Calculated properties

| Compound | Symmetry | System | experiment | Theory | Remark | Calculated band gap [eV] |
|---|---|---|---|---|---|---|
| FeTe5 (iron telluride) | C2/m | - | - | HSE | doubtful | 0.0 |
| AlB2P3 | P3m1 | - | - | r²SCAN+D3(BJ)-ATM | - | 0.4 |
| Lu2CCl2 | R-3m | - | - | HSE06+D3(BJ) | - | 1.7 |
| CoSnO2 (cobalt tin oxide) | P63/mmc | - | - | MVS | - | 0.0 |
| Rb2TiCl4Br2 | I4/mmm | +2.4% biaxial strain in the (001) plane | - | HSE | - | 3.1 |
| BaO3 (barium oxide) | Aea2 | at 2.5 GPa | - | PBE0+SOC | - | 5.5 |
| HfMo2N | P4/nmm | - | - | GGA-PBEsol | - | 0.0 |
| ordered Zr0.25Hf0.75N | I4/mmm | - | - | r²SCAN+SOC | - | 0.0 |
| LiScSn2O6 (lithium scandium tin oxide) | R3 | -1.2% uniaxial strain along [0001] | - | r²SCAN | - | 3.4 |
| Al2B5N6P | R3m | - | - | HSE12s | doubtful | 0.2 |
| ReMoS3Te | P3m1 | - | - | r²SCAN+rVV10 | - | 0.0 |
| ScCa2BiO6 (scandium calcium bismuth oxide) | R3 | +3.38% shear strain between [0001] and [11-20] | - | QSGW | - | 5.2 |
| HfNbSe2Te2 | P-3m1 | - | - | HSE06+D3(BJ) | - | 0.0 |
| ordered Sn0.25Ge0.75 | R3m | +0.5% biaxial strain in the (0001) plane | - | HSE | - | 0.0 |
| Ag-Ni-Al compound AgNi3Al4 | Cmmm | - | - | HSE | - | 0.0 |
| orthorhombic perovskite YInO3 | - | +1.6% biaxial strain in the (010) plane | unstrained YInO3 (P63cm): band gap 3.8 eV (powder, diffuse reflectance edge) | HSE | - | 4.2 |
| trirutile MgBi2O6 | - | - | optical gap 1.8 eV (at an unstated temperature, on a degenerate n-type polycrystal) | r²SCAN+SOC | - | 0.1 |
| Sc-Zr-Ni compound ScZrNi2 | P4/mmm | on the lattice of ScZrRu2 | - | HSE | - | 0.0 |
| Ti-Nb-Mo compound TiNbMo4 | F-43m | - | - | LDA (VWN) | - | 0.0 |
| AlSb (aluminum antimonide) | - | - | band gap 1.63 eV (zincblende) | HSE | - | 1.8 |
| wurtzite ZnS | - | +2.25% shear strain between [1-100] and [0001] | unstrained ZnS (P63mc): band gap 3.87 eV | vdW-DF3-opt2 | - | 2.0 |
| As2Se2IBr | Pm | - | - | PBE0 | - | 2.3 |
| orthorhombic CsPbBr3 | - | +1.6% uniaxial strain along [010] | - | DD-r²SCANH | - | 4.7 |
| Zr2TiVN4 (zirconium titanium vanadium nitride) | P3m1 | - | - | DFT-LDA | - | 0.0 |
| ordered Sn0.5Ge0.5 | Pmma | - | - | r²SCAN+SOC | - | 0.0 |
| Mg2ZnCdTe4 | Pm | - | - | DFT-LDA | - | 1.3 |
| hexagonal perovskite BaNiO3 | - | -3% uniaxial strain along [0001], other dimensions held | - | HSE | - | 3.3 |
| Ti-Fe compound Ti3Fe | Immm | - | - | HSEsol | - | 0.0 |
| TeO2 | C2 | +1.5% biaxial strain in the (100) plane | unstrained TeO2 (amorphous): optical gap 3.37 eV | HSE | - | 4.3 |
| CuAl2-type Cr2B | - | - | band gap 0 eV (tetragonal, metallic, no gap) | PBEsol+DMFT | - | 0.0 |
| In3Al2P3As2 | Imm2 | +1% biaxial strain in the (001) plane | - | HSE | - | 1.6 |
| CuSn2GaO4 (copper tin gallium oxide) | C2/m | +3% uniaxial strain along [001], other dimensions held | - | HSE | - | 2.1 |